Simulation summary

Compound, Space group, System, Method, Remark, Result, experiment
Zr2W3Re(111) slab, "P4_332, #212", -, r²SCAN, -, surface energy 3.25 J m-2, -
KMo6O12, I4/m, -, HSE06, the magnetic order is undecided, max. atomic moment 0.67 μB; magnetic polarization J 0.05 T; magnetic energy difference ΔE = E_other − E_FM (lowest-energy other order) 1 meV per magnetic atom, -
GaNb7O12, R3, -, r²SCAN, -, density ρ 5.68 g/cc; energy relative to competing phases 35 meV per atom; atomization energy per atom 6.62 eV per atom, -
LiMgCdAlO4, Pc, -, HSE06, -, calculated minimum direct band gap 4.39 eV, -
FeOF (iron oxyfluoride), "Pnma, #62", -, r2SCAN+U, -, shear modulus of elasticity 39 GPa; Young's modulus of elasticity 103 GPa, -
KLiSn2, I41/acd, -, LDA, -, V/N 32.7 Å³/atom, -
Mo2ReAl(110) slab, "Fm-3m, #225", -, r²SCAN, -, work function 4.69 eV, -
Nb6O, C2/m, (001) surface, r²SCAN, -, work function 4.34 eV, -
HfMoCo2Si2, "Pmc2_1, #26", -, r2SCAN+rVV10, -, V/N 13.1 Å³/atom, -
Ag2BeSiSe2S2, "Pc, #7", -, r2SCAN+rVV10, -, maximum eigenvalue of the hole effective-mass tensor 1.89 mₑ; vertical energy spacing from the valence band edge to the next band below 0.32 eV; minimum VB1–VB2 splitting over states near the VBM 0.00 eV; absolute VBM offset between spin channels 0.00 eV, -
CsSm2AgSe4, "Cmcm, #63", -, r²SCAN, -, V/N 29.7 Å³/atom, -
Be49C17N10, "F-43m, #216", -, r2SCANh, -, magnetic moment per atom 0.00 μB per atom, -
Y2CuPO2, "P6_3/mmc, #194", -, HSE06, -, calculated minimum direct band gap 0.94 eV; calculated electronic band gap E_g with SOC included 0.89 eV, -
PbGd12In3O24(2-1-13) slab, "R-3, #148", -, r²SCAN, -, surface energy 1.15 J m-2, -
perovskite BaZrS3, Pnma, start: r²SCAN, G₀W₀@r2SCAN, -, minimum direct band gap E_g (G0W0 on r2SCAN) 1.91 eV; G₀W₀/r²SCAN gap difference E_g(direct) − E_g(fundamental) 0.00 eV, "band gap 1.78 eV (powder, diffuse reflectance)"
Ru8In24H, "Immm, #71", no spin, r²SCAN, -, E_form -0.21 eV per atom, -